Calculated properties

| Compound | Space group | System | Method | Result | expt. |
|---|---|---|---|---|---|
| Sr2PtGa | R3m | (0001) face | r²SCAN+rVV10 | surface energy γ 0.32 J/m2 | - |
| Pb2(BO3)Br | P321 | - | HSE06 | calculated lowest direct bandgap 4.40 eV; calculated fundamental gap including spin–orbit effects 3.91 eV; crystallographic density D_x 6.18 g/cm^3; E_hull (compound itself excluded from the hull) -34 meV/atom | band gap 3.33 eV (UV absorption edge) |
| As4Se3 | Pnma | - | HSE06+D3 | magnetic moment 0.00 μB per atom | - |
| RaZnBi2 | I4/mmm | - | r²SCAN+rVV10 | width of the hyperbolic energy window 1.00 eV; chroma 12; CIE L* 70; a* -2; CIE 1976 colour parameter b* -11; lowest principal plasma energy 0.52 eV | - |
| AgZn2GaO4 | I-42m | - | phonons at Γ and the response to a field (r²SCAN) | total (electronic + ionic) dielectric constant passed to AMSET 10.0; effective polar optical phonon energy 57 meV | - |
| Pt5TlP | P4/mmm | - | r2SCAN | cell volume per atom 16.1 Å³ per atom | - |
| Pb3(BO3)2 | C2/m | - | r²SCAN+rVV10 | cell volume per atom 14.8 Å³ per atom | - |
| Cu2InAlSe2S2 | P1 | - | r2SCAN | B_0 73 GPa | - |
| MnReF6 | R-3 | - | r²SCAN+U, with HSE06's ε∞ | static relative permittivity 5.4 | - |
| BaCaSn | Pnma | - | r2SCAN | lattice thermal conductivity along the a axis at room temperature from the Boltzmann transport equation with r2SCAN 1.50 W/(m K); b-axis lattice thermal conductivity at room temperature from the Boltzmann transport equation with r2SCAN 1.78 W/(m K); lattice thermal conductivity along the c axis at room temperature (BTE, r2SCAN) 1.50 W/(m K); phonon MFP at 50% of cumulative κ_L at room temperature from the Boltzmann transport equation with r2SCAN 26.4 nm; isotopically pure average lattice thermal conductivity at room temperature (r2SCAN, BTE) 1.62 W/(m K); four-phonon contribution to the total scattering rate of heat-carrying phonons at room temperature (BTE, r2SCAN) 10.6 % | - |
| La5P4Te | Immm | - | r²SCAN+rVV10 | B_0 75 GPa | - |
| KCa2LaF8 | I4/mmm | - | r2SCAN | magnetic moment 0.00 μB per atom | - |